First-principles data

When HgTe (F-43m) is measured, the volume is 33.85 Å³/atom (diffraction).
Task: estimate the r²SCAN+D4 result for cinnabar HgTe (P3121).
Answer: volume 31.5 Å³ per atom

Task: estimate the PBEsol result for Zr2Ti3N5 (C2/m) (+3% uniaxial strain along [001]).
Answer: volume 10.5 Å³ per atom

Q: What does revPBE give for LaSi2TaO8 (I-4m2)?
A: The volume is 12.2 Å³ per atom.

Task: estimate the PBE result for tetragonal HgMgTe₄Zn₂ (P4̄m2) (uniaxial strain ∥ [100]: -2.25%).
Answer: volume 32.1 Å³ per atom

Q: What does LDA give for trigonal C₅Ge (P3m1) ((0001) in-plane biaxial strain of -1.2%)?
A: The volume is 7.2 Å³ per atom.

Q: What does PBE+D3(BJ) give for hexagonal AlB₂Ga₃N₆ (P6̄m2)?
A: The volume is 13.6 Å³ per atom.

Q: What does PBEsol give for monoclinic B₆N₅P (Cm) ((010) in-plane biaxial strain of +1%)?
A: The volume is 6.9 Å³ per atom.

In experiments on FeB (Pnma), the volume is 8.23 Å³/atom (300 K, diffraction).
Q: What does rev-vdW-DF2 give for FeB (I41/amd)?
A: The volume is 7.9 Å³ per atom.

Task: estimate the PBEsol result for hexagonal N₈Si₃Zr₃ (P6̄).
Answer: volume 13.5 Å³ per atom

Task: estimate the RPBE result for tetragonal BrIK₂ (P4/mmm).
Answer: volume 46.5 Å³ per atom

Task: estimate the PET-OMAD-S+D3(BJ) (machine-learned potential) result for GaAl2As3 (P3m1) (+0.8% uniaxial strain along [1-100]).
Answer: volume 22.3 Å³ per atom

Task: estimate the PBE result for tetragonal CdMg₆O₈Zn (P4/mmm).
Answer: volume 10.3 Å³ per atom

In the lab, YAlO3 (P63/mmc) shows a volume of 12.34 Å³/atom (diffraction).
Q: What does r2SCAN give for trigonal YAlO₃ (yttrium orthoaluminate) (P3m1)?
A: The volume is 12.2 Å³ per atom.

When unstrained Cu2ZnSnSe4 (I-42m) is measured, the volume is 22.93 Å³/atom (diffraction).
Task: estimate the PBE+D3(BJ) result for kesterite Cu2ZnSnSe4 (I-4) (+2.4% biaxial strain in the (001) plane).
Answer: volume 23.6 Å³ per atom

As measured, Te (P3121) at ambient pressure has a volume of 33.99 Å³/atom (diffraction).
Task: estimate the SevenNet-l3i5+D3(BJ) (machine-learned potential) result for trigonal Te (P3121) (at 1.5 GPa) (remark: doubtful).
Answer: volume 30.2 Å³ per atom

Task: estimate the PET-OMat-S (machine-learned potential) result for TiMoRe2 (Fm-3m).
Answer: volume 15.3 Å³ per atom